{"compound": "TlSe-type TlInTe2", "space_group": "I4/mcm", "method": "LDA", "volume [Å³ per atom]": 29.9, "expt.": "volume = 32.28 Å³/atom (diffraction)"}
{"compound": "L12 FeCu3", "method": "EAM (force field)", "remark": "not the ground state", "volume [Å³ per atom]": 11.9}
{"compound": "Mg2Ge2As3P", "space_group": "C2, no. 5", "method": "SevenNet-0 (machine-learned potential)", "volume [Å³ per atom]": 24.7}
{"compound": "MgIn2TiN4", "space_group": "P-6m2, no. 187", "method": "GGA-PBEsol", "volume [Å³ per atom]": 13.2}
{"compound": "face-centered cubic silver", "method": "GGA-PBE", "volume [Å³ per atom]": 17.8, "expt.": "volume = 17.06 Å³/atom (diffraction)"}
{"compound": "MgZn2CdO4", "space_group": "Pm, no. 6", "method": "GGA-PBEsol", "volume [Å³ per atom]": 12.9}
{"compound": "alpha-potassium hydrogen difluoride", "space_group": "I4/mcm, no. 140", "method": "PET-MAD-S 1.6 (machine-learned potential)", "volume [Å³ per atom]": 13.3, "expt.": "volume = 13.68 Å³/atom (diffraction)"}
{"compound": "Na3PSe4", "space_group": "P-421c", "method": "revPBE", "volume [Å³ per atom]": 26.7}
{"compound": "AgNbO3", "space_group": "R-3c", "method": "GGA-PBEsol", "volume [Å³ per atom]": 12.9, "expt.": "AgNbO3 (Pbcm): volume = 12.15 Å³/atom (292 K, diffraction)"}
{"compound": "Pt2GeSi", "space_group": "Pmn21", "method": "PET-OMAD-S (machine-learned potential)", "volume [Å³ per atom]": 15.5}
{"compound": "PdSeS", "space_group": "P21/c, no. 14", "method": "GGA-PBEsol", "volume [Å³ per atom]": 19.7}
{"compound": "orthorhombic ZnSiN2", "space_group": "Pna21", "method": "GGA-PBEsol", "volume [Å³ per atom]": 10.3}